Simulation summary

* CaLa2Se3 (P-3m1, no. 164), at the lattice parameters of BaLa2Se3: MS0 density of states within about 0.2 eV of the Fermi level 0.352 states/eV per atom
* BaMg2Zn2 (C2/m, no. 12): HSE06 density of states within about 0.2 eV of the Fermi level 0.597 states/eV per atom
* IrIn6 (P4/mmm), -3% biaxial strain in the (001) plane, other dimensions held: r2SCAN density of states within about 0.2 eV of the Fermi level 0.443 states/eV per atom, mean in-plane stress, positive in tension -4.870 GPa
* HfSTe (P63mc, no. 186): rVV10 density of states within about 0.2 eV of the Fermi level 0.237 states/eV per atom
* Cu3Au-type Mn3Pt: PBEsol density of states within about 0.2 eV of the Fermi level 1.199 states/eV per atom, mean Fermi velocity 3.497 10⁵ m/s, spin polarisation near the Fermi level 15.72 %, largest spin moment on one atom 0.570 μB; vs experimental value: ordered moment = 3 μB (for Mn, 77 K, neutron powder diffraction)
* L12 PtNi3 (Pm-3m, no. 221), +1.5% biaxial strain parallel to (001), zero out-of-plane strain: r²SCAN+rVV10 density of states within about 0.2 eV of the Fermi level 1.240 states/eV per atom, mean Fermi velocity 2.947 10⁵ m/s, spin polarisation near the Fermi level -74.55 %, largest spin moment on one atom 0.899 μB, energy relative to the unstrained cell 8.281 meV/atom, mean in-plane stress, positive in tension 7.091 GPa
* Ti3Nb2Zn (Cmmm, no. 65): LDA (VWN) density of states within about 0.2 eV of the Fermi level 1.337 states/eV per atom
* osbornite (TiN): TPSS density of states within about 0.2 eV of the Fermi level 0.415 states/eV per atom, mean Fermi velocity 7.151 10⁵ m/s
* Ag2AuIn (P4/mmm, no. 123): LDA density of states within about 0.2 eV of the Fermi level 0.281 states/eV per atom, mean Fermi velocity 12.24 10⁵ m/s
* MgSc4C2S (P-6m2, no. 187): r2SCAN density of states within about 0.2 eV of the Fermi level 0.493 states/eV per atom
* Sc4PdNi2Cu (R-3m, no. 166), sheared by +4.5% between the [0001] and [1-100] axes: PBEsol density of states within about 0.2 eV of the Fermi level 0.676 states/eV per atom, energy relative to the unstrained cell 5.042 meV/atom, shear stress 2.174 GPa
* MgYIr2Ga2 (P-3m1, no. 164), (0001)-plane biaxial strain: -1%: SCAN+rVV10 density of states within about 0.2 eV of the Fermi level 0.293 states/eV per atom, energy relative to the unstrained cell 3.209 meV/atom, mean in-plane stress, positive in tension -3.421 GPa
* WRu3Si4 (R3, no. 146), at the lattice parameters of WRu3Ge4: optB88-vdW density of states within about 0.2 eV of the Fermi level 0.696 states/eV per atom
* Ti3RuCu4 (P4/mmm): r2SCAN density of states within about 0.2 eV of the Fermi level 0.406 states/eV per atom, spin polarisation near the Fermi level 3.40 %, largest spin moment on one atom 0.423 μB
* Ni2CuAl (I4/mmm, no. 139): MS-B86bl density of states within about 0.2 eV of the Fermi level 0.332 states/eV per atom, mean Fermi velocity 6.616 10⁵ m/s, energy relative to the P4/mmm structure 11.72 meV/atom
* MgZrNi2 (Fm-3m, no. 225), sheared by +1.5% between the [001] and [110] axes: r2SCAN density of states within about 0.2 eV of the Fermi level 0.688 states/eV per atom, mean Fermi velocity 4.820 10⁵ m/s, energy relative to the unstrained cell 0.727 meV/atom, shear stress 1.006 GPa
* ScZrRhCu (F-43m, no. 216), +2.25% biaxial strain parallel to (001), zero out-of-plane strain: BLYP density of states within about 0.2 eV of the Fermi level 0.809 states/eV per atom, mean Fermi velocity 3.632 10⁵ m/s
* Hf3S3Se2Te (P3m1), +2.25% biaxial strain in the (0001) plane, other dimensions held: LDA density of states within about 0.2 eV of the Fermi level 0.193 states/eV per atom, energy relative to the unstrained cell 8.690 meV/atom, mean in-plane stress, positive in tension 2.971 GPa
* Sn2TiSe6 (R-3): rVV10 (remark: doubtful: it relaxed to a cell whose proportions differ from the given one's by over 8%) density of states within about 0.2 eV of the Fermi level 0.521 states/eV per atom, shear modulus (Hill average) 11.84 GPa, Young's modulus (Hill average) 32.21 GPa, elastic constant C11 84.81 GPa, elastic constant C12 31.14 GPa, elastic constant C13 26.22 GPa
* Sc2HfCu2 (P-3m1, no. 164): SCAN density of states within about 0.2 eV of the Fermi level 0.914 states/eV per atom
* ZnPtAl5 (P4/mmm, no. 123), at the lattice parameters of MgPtAl5: LDA density of states within about 0.2 eV of the Fermi level 0.376 states/eV per atom
* VNi5 (P-62m, no. 189): PBEsol density of states within about 0.2 eV of the Fermi level 1.062 states/eV per atom
* ScIrGa2 (Cmcm), +1.5% uniaxial strain along [010]: r2SCAN density of states within about 0.2 eV of the Fermi level 0.566 states/eV per atom, energy relative to the unstrained cell 1.719 meV/atom, uniaxial stress, positive in tension 2.040 GPa
* TiRuPdGa (I-4m2): HSE06 density of states within about 0.2 eV of the Fermi level 0.234 states/eV per atom, mean Fermi velocity 7.208 10⁵ m/s, shear modulus (Hill average) 91.98 GPa, Young's modulus (Hill average) 240.6 GPa, elastic constant C11 298.8 GPa, elastic constant C12 154.2 GPa
* Mg2Pd3Zn (P4/mmm, no. 123): HSE12 density of states within about 0.2 eV of the Fermi level 0.225 states/eV per atom
* PdNiGe (P4/nmm, no. 129), +1.5% biaxial strain parallel to (110), zero out-of-plane strain: HSE12s density of states within about 0.2 eV of the Fermi level 0.135 states/eV per atom, energy relative to the unstrained cell 7.675 meV/atom, mean in-plane stress, positive in tension 5.901 GPa
* VCrC (P3m1): AM05 density of states within about 0.2 eV of the Fermi level 0.546 states/eV per atom, mean Fermi velocity 3.580 10⁵ m/s
* Y2Co2Ga (Immm, no. 71): PBEsol density of states within about 0.2 eV of the Fermi level 0.868 states/eV per atom
* V3Ni2 (I4/mmm, no. 139), +1% [001] uniaxial strain: LDA density of states within about 0.2 eV of the Fermi level 0.919 states/eV per atom
* NiAg8 (I4/mmm, no. 139): AM05 density of states within about 0.2 eV of the Fermi level 0.333 states/eV per atom
* Sn2CGe (P63mc, no. 186), -3.6% biaxial strain parallel to (10-10), zero out-of-plane strain: OFR2 density of states within about 0.2 eV of the Fermi level 0.166 states/eV per atom
* Y2RuAl (P4/mmm, no. 123): HSE06 density of states within about 0.2 eV of the Fermi level 0.363 states/eV per atom, mean Fermi velocity 5.792 10⁵ m/s, shear modulus (Hill average) 51.12 GPa, Young's modulus (Hill average) 128.1 GPa, elastic constant C11 165.3 GPa, elastic constant C12 51.35 GPa